Simulation summary

tetragonal CuAlCl4 (I-4), substitutional Ti impurity at the Al site (TiAl), site fraction 1/5 | PBEsol | unit cell dimension a 5.476 Å | c-axis length 9.981 Å | average distance from the impurity site to the 4 nearest atoms 2.270 Å | per-atom volume change ΔV/V0 1.218 %
hexagonal Zr5RuSb3 (P63/mcm), substitutional Ge impurity at the Sb site (GeSb), site fraction 1/12 | r²SCAN | unit cell dimension a 8.649 Å | c-axis length 5.864 Å | average distance from the impurity site to the 13 nearest atoms 3.156 Å | per-atom volume change ΔV/V0 -0.879 %
ferroelectric orthorhombic HfO2, substitutional H impurity at the O site (HO) (4-fold site), 6.25% H-doped | HSE06 | unit cell dimension a 5.244 Å | cell parameter along the b axis 5.047 Å | c-axis length 5.030 Å | per-atom volume change ΔV/V0 -0.411 %
Ga7AlN8 (P3m1), Mg substituting for Ga (site 2 of 7), 14.3% Mg | r²SCAN | unit cell dimension a 3.175 Å | c-axis length 21.01 Å | average distance from the impurity site to the 4 nearest atoms 2.051 Å | per-atom volume change ΔV/V0 1.854 %
triclinic CdZn5S2Se4 (P1), substitutional Fe impurity at the Zn site (FeZn) (site 5 of 5), site fraction 1/10 | r²SCAN | unit cell dimension a 3.992 Å | cell parameter along the b axis 6.940 Å | c-axis length 10.55 Å | average distance from the impurity site to the 4 nearest atoms 2.433 Å | per-atom volume change ΔV/V0 0.100 %
Rb2Te5 (C2/m) | HSE06 | unit cell dimension a 11.73 Å | cell parameter along the b axis 9.349 Å | c-axis length 5.789 Å | density ρ 4.725 g/cm³ | average distance from each atom to its closest neighbor 3.080 Å | conventional unit-cell parameter β 116.5 °; vs experiment: a = 12.144, b = 9.124, c = 5.75 Å (experimental cell quoted from ICSD 30734, on the paper's own axes)
Cu6Zn5Al (C2/m), Mn substituting for Cu (next to 1 Al and 7 Zn), 1 in 18 | r²SCAN | unit cell dimension a 4.157 Å | cell parameter along the b axis 12.48 Å | c-axis length 5.835 Å | average distance from the impurity site to the 8 nearest atoms 2.617 Å | per-atom volume change ΔV/V0 0.885 %
Cu2CdSnTe4 (I-42m), S substituting for Te, 12.5% S | r²SCAN | unit cell dimension a 6.176 Å | c-axis length 12.18 Å | average distance from the impurity site to the 4 nearest atoms 2.438 Å | per-atom volume change ΔV/V0 -4.048 %
Cr3MnGa2 (P4mm), Sn substituting for Ga (next to 6 Cr, 4 Ga and 4 Mn), 1 in 8 | r²SCAN | unit cell dimension a 2.929 Å | c-axis length 8.583 Å | average distance from the impurity site to the 14 nearest atoms 2.739 Å | per-atom volume change ΔV/V0 2.065 %
rhombohedral Sr2Rh3Sn (R-3m) | r²SCAN | unit cell dimension a 5.796 Å | c-axis length 12.73 Å
orthorhombic AgCu5Sn2 (Pmm2) | r²SCAN | unit cell dimension a 4.331 Å | cell parameter along the b axis 5.777 Å | c-axis length 4.778 Å
orthorhombic BaSi2, substitutional Ag impurity at the Si site (AgSi) (site 2 of 3), site fraction 1/16 | r²SCAN | unit cell dimension a 8.920 Å | cell parameter along the b axis 6.794 Å | c-axis length 11.68 Å | average distance from the impurity site to the 3 nearest atoms 2.668 Å | per-atom volume change ΔV/V0 -0.300 %
trigonal Nb6SnS8 (P-3) | PBEsol | unit cell dimension a 9.470 Å | c-axis length 3.357 Å
trigonal CaZn2O3 (P3m1), substitutional Fe impurity at the Zn site (FeZn) (site 2 of 2), site fraction 1/8 | r²SCAN | unit cell dimension a 3.381 Å | c-axis length 8.313 Å | average distance from the impurity site to the 4 nearest atoms 1.994 Å | per-atom volume change ΔV/V0 0.564 %
HfPt2, slab model of the (101) surface, approximately 13 Å in thickness, {301}-oriented with respect to the parent tetragonal axes | PBEsol | unit cell dimension a 3.421 Å | cell parameter along the b axis 9.295 Å | average distance from each atom to its closest neighbor 2.722 Å | height difference Δz between the highest and lowest atoms 11.44 Å
Zn6SSe2Te3 (P3m1) | r²SCAN | unit cell dimension a 4.140 Å | c-axis length 20.25 Å
tetragonal Ti2Pd3Ag (P4/mmm) | PBEsol | unit cell dimension a 2.830 Å | c-axis length 11.39 Å
monoclinic ordered HfPtSe2.5Te1.5 (Pm), substitutional As impurity at the Se site (AsSe) (site 3 of 5), site fraction 1/10 | r2SCAN+D3(BJ) | unit cell dimension a 6.317 Å | cell parameter along the b axis 3.771 Å | c-axis length 12.44 Å | average distance from the impurity site to the 3 nearest atoms 2.621 Å | per-atom volume change ΔV/V0 -1.601 %
trigonal ordered Hg0.5Zn0.5Se0.25Te0.75 (P3m1) | r²SCAN | unit cell dimension a 4.402 Å | c-axis length 14.55 Å | density ρ 6.757 g/cm³ | average distance from each atom to its closest neighbor 2.662 Å | shortest interatomic distance d_min 2.647 Å
Ta3WS7Se (Cm), I substituting for S (site 6 of 7), 1 in 21 | r2SCAN+rVV10 | unit cell dimension a 5.739 Å | cell parameter along the b axis 3.313 Å | c-axis length 25.12 Å | average distance from the impurity site to the 3 nearest atoms 2.833 Å | per-atom volume change ΔV/V0 2.012 %
monoclinic As2Se3 (C2/m) | r2SCAN+rVV10 | unit cell dimension a 13.69 Å | cell parameter along the b axis 3.732 Å | c-axis length 9.509 Å; vs experiment: a = 13.37, b = 3.73, c = 9.31 Å (powder, diffraction, on the paper's own axes)
CaSn2Br6 (C2/m) | rVV10 | unit cell dimension a 14.60 Å | cell parameter along the b axis 4.310 Å | c-axis length 9.680 Å | density ρ 4.157 g/cm³ | average distance from each atom to its closest neighbor 2.947 Å | conventional unit-cell parameter β 96.93 °
tetragonal NbMnRh6 (P4/mmm), substitutional Hf impurity at the Nb site (HfNb), site fraction 1/4 | r²SCAN | unit cell dimension a 5.438 Å | c-axis length 3.844 Å | average distance from the impurity site to the 12 nearest atoms 2.753 Å | per-atom volume change ΔV/V0 0.503 %
NbV3O8 (Cm), Fe substituting for V (site 2 of 3), 16.7% Fe | r²SCAN | unit cell dimension a 12.20 Å | cell parameter along the b axis 3.749 Å | c-axis length 6.606 Å | average distance from the impurity site to the 6 nearest atoms 2.022 Å | per-atom volume change ΔV/V0 0.382 %